First-principles data

compound & symmetry & case & theory & remark & result & measured \\
\hline
In3Pd2Y3 & P-62m & - & r²SCAN & - & G-modulus 34 GPa; Young's modulus (Y) 90 GPa & - \\
CdCuAgSiSe4 & I-4 & - & r²SCAN & - & G-modulus 20 GPa; Young's modulus (Y) 53 GPa & - \\
pyrochlore Mn2Tl2O7 & - & - & r²SCAN & - & ρ 8.61 g/cm3; ΔE vs. competing phases -21 meV atom⁻¹; cohesive energy of the solid 4.22 eV atom⁻¹ & - \\
Ti6N5 & C2/m & - & r²SCAN & - & E_form -1.85 eV atom⁻¹ & - \\
PdNiSi2 & P2_1/m & - & PBEsol & - & 300 K nanowire resistivity for a square cross section 8 nm on a side 22.4 μΩ cm & - \\
pyrochlore In2Mn2O7 & - & gap: G0W0, wavelength: 589, thickness: 30 & r²SCAN+rVV10 with independent particles and G0W0's gap, at 589 nm & - & refractive index at 589 nm (for photon energies below the direct gap) 2.66; Δn at 589 nm (for hν < direct Eg) 0.000 & - \\
melilite CoSr2Si2O7 & - & - & derived from displacements and Berry phases for the dielectric response (r²SCAN+U) & - & average frequency of the IR-active modes 167 cm⁻¹ & - \\
Ni2Sr3O6 & I4/mmm & - & r²SCAN & - & average volume per atom 13.1 A^3/atom & - \\
Fe13Ge2 & P-1 & - & r²SCAN & - & ratio of the second-largest to the largest principal plasma energy 0.95; α_sol (flat surface) 38 %; luminous transmittance in daylight (200 nm film) 0.00 %; plasmonic figure of merit −ε′/ε″ at 555 nm 0.12; optical reflectance for 555 nm light 54 %; reflectivity difference ΔR between polarisations at λ = 555 nm 2 points & - \\
La3SbO7 & Cmcm & - & r²SCANh & - & theoretical band gap 4.58 eV & - \\
Ba2HfO4 & I4/mmm & - & r²SCAN+rVV10 & - & ρ 7.42 g/cm3; ΔE vs. competing phases -9 meV atom⁻¹; cohesive energy of the solid 6.71 eV atom⁻¹ & - \\
Ru3Si & Fm-3m & (210) surface & r²SCAN & perhaps lowered by a distortion & γ_surf 1.96 J/m² & - \\
PtSrSi & P2_13 & - & r²SCAN+rVV10 & - & magnetization M 0.00 μB/atom & - \\
CuZr4Ge & I422 & - & phonons alone in PBEsol, at 300 K & - & electron mean free path at 300 K 2.1 nm & - \\
niobium monoxide & Pm-3m & - & G₀W₀@r²SCAN & - & Fermi-level band narrowing in r2SCAN-based single-shot GW 3 %; occupied quasiparticle bandwidth from one-shot GW on r2SCAN 9.49 eV; G0W0 quasiparticle weight at the Fermi level (r2SCAN starting point) 0.688 & - \\
Zn2SiS4 & I-4 & - & r²SCANh & - & magnetization M 0.00 μB/atom & - \\
Al4Ga2O9 & C2/m & temperature: 300, grain: 20 & Boltzmann equation in r²SCAN & - & Tr(κL)/3 at 300 K from DFT (r2SCAN) and the Boltzmann transport equation 20.31 W/m·K; lattice thermal conductivity along the least conductive direction at 300 K (BTE, r2SCAN) 17.66 W/m·K; κL anisotropy (max/min) at 300 K from the r²SCAN phonon BTE 1.26; ⟨Γ/ω⟩ (phonon BTE, r2SCAN, 300 K) 0.85 %; proportion of κL due to wave-like phonon tunnelling at 300 K (Boltzmann equation, r2SCAN) 3.62 %; direction-averaged κL (r2SCAN, 300 K, 20 nm grains) 5.74 W/m·K & - \\
CuScSi & Pnma & - & r²SCAN & - & G-modulus 68 GPa; Young's modulus (Y) 173 GPa & - \\
Zn2GeSe4 & I-42m & - & r²SCAN & - & ρ 5.02 g/cm3; ΔE vs. competing phases 10 meV atom⁻¹; cohesive energy of the solid 3.03 eV atom⁻¹ & - \\
ErPm3 (20-21) & P6_3/mmc & - & r²SCAN & - & work function φ 3.05 eV & - \\
AlIn2P3 & Imm2 & - & r²SCANh & without LO-TO splitting & highest-frequency Γ mode without LO–TO splitting 426 cm⁻¹ & - \\
Sc2OsSn & P4/mmm & - & G₀W₀@r²SCAN & - & inelastic lifetime τ of 2 eV electrons in the G0W0 approximation 10.8 fs; G0W0 electron inelastic mean free path at 2 eV 3.1 nm; G0W0 electron inelastic mean free path at 5 eV 0.6 nm; inelastic lifetime τ of 2 eV holes in the G0W0 approximation 11.6 fs; hole IMFP at 2 eV (G0W0) 4.3 nm & - \\
bismuth arsenide & R3m & - & r²SCAN+rVV10 & - & bulk modulus K 46 GPa & - \\
CBTSe (10-13) & P3_121 & - & r²SCAN & may be polar & γ_surf 0.47 J/m² & - \\
ordered MgSn0.5Ge0.5N2 & Pc & - & r²SCAN & - & ρ 4.80 g/cm3; ΔE vs. competing phases 6 meV atom⁻¹; cohesive energy of the solid 4.33 eV atom⁻¹ & - \\
lithium oxychloride & Pm-3m & temperature: 300 & Boltzmann equation in the hybrid HSE06 & - & HSE06 mean relative line width of the phonon modes at 300 K from the Peierls-Boltzmann equation 8.30 % & - \\
beta-lead(II) oxide & - & - & HSE06+D3 & - & magnetization M 0.00 μB/atom & - \\
MgBaSi & Pnma & - & Boltzmann equation in the hybrid HSE06 & - & relative coherence contribution to the lattice thermal conductivity at 300 K (BTE, HSE06) 5.73 %; κL,max/κL,min at 300 K (HSE06, BTE) 1.84; LTC in the most thermally resistive direction at 300 K from the phonon Boltzmann equation at the HSE06 level 1.79 W/m·K; HSE06 mean relative line width of the phonon modes at 300 K from the Peierls-Boltzmann equation 2.11 %; orientation-averaged phonon thermal conductivity at 300 K calculated with the HSE06 hybrid functional 2.6 W/m·K & - \\
A15 AuTa3 & - & - & r²SCAN & - & average volume per atom 17.7 A^3/atom & volume 17.78 Å³/atom (diffraction) \\
ScAs5O14 & Pnma & - & r²SCAN & - & E_form -1.50 eV atom⁻¹ & - \\
Sn2TiO4 & P4_2/mbc & - & DD-r²SCANH with spin-orbit coupling & - & bandgap difference (lowest direct − fundamental, DD-r2SCANH) 0.03 eV & - \\
RhRuSc2 & Fm-3m & - & r²SCAN & - & transport spin polarization (negative if minority spins dominate) 0.00 %; smallest principal value of the plasma frequency tensor 6.46 eV; largest principal plasma frequency 6.46 eV; ρ0λ 9.3 10⁻¹⁶ Ω m²; best-axis ρλ product 9.3 10⁻¹⁶ Ω m²; ρλ along the worst axis 9.3 10⁻¹⁶ Ω m² & - \\